We ran DFT (PBE) on Mo5P4 [I4/m, no. 87] and found that its mean atomic volume is 15.8 Å³/atom.
When Ba2AsF [Fdd2, no. 43] is calculated with r2SCAN+rVV10, the mean atomic volume is 31.8 Å³/atom.
We ran r2SCAN+D3 on ScAl2SbTe6 [Pm, no. 6] and found that its mean atomic volume is 32.0 Å³/atom.
When H6P3O5Cl3 [P1] is calculated with r2SCAN+D3, the mean atomic volume is 14.9 Å³/atom.
When Sr2MnTeO6 [Fm-3m] is calculated with r2SCAN meta-GGA, the mean atomic volume is 13.0 Å³/atom.
We ran r2SCAN meta-GGA on BPO4 [P-43n, no. 218] and found that its mean atomic volume is 13.0 Å³/atom. In the lab, BPO4 (P3121) shows a volume of 9.48 Å³/atom (diffraction).
When benitoite-type KZnP3O9 is calculated with r2SCAN0, the mean atomic volume is 13.2 Å³/atom.
We ran DFT (PBE) on Li7CuO3(O2)4 [Cm, no. 8] and found that its mean atomic volume is 9.6 Å³/atom.
When YHf2SbO8 [P1] is calculated with DFT (PBEsol), the mean atomic volume is 12.0 Å³/atom.
We ran r2SCAN+U on Rb3VNF5 [I4/m, no. 87] and found that its mean atomic volume is 19.4 Å³/atom.
We ran r2SCAN+rVV10 on HgO [I4_1/acd, no. 142] and found that its mean atomic volume is 17.9 Å³/atom. In experiments on HgO (Imm2), the volume is 16.13 Å³/atom (diffraction).
We ran DFT (PBE) on GdY2AuO4 [P4/mmm, no. 123] and found that its mean atomic volume is 17.5 Å³/atom.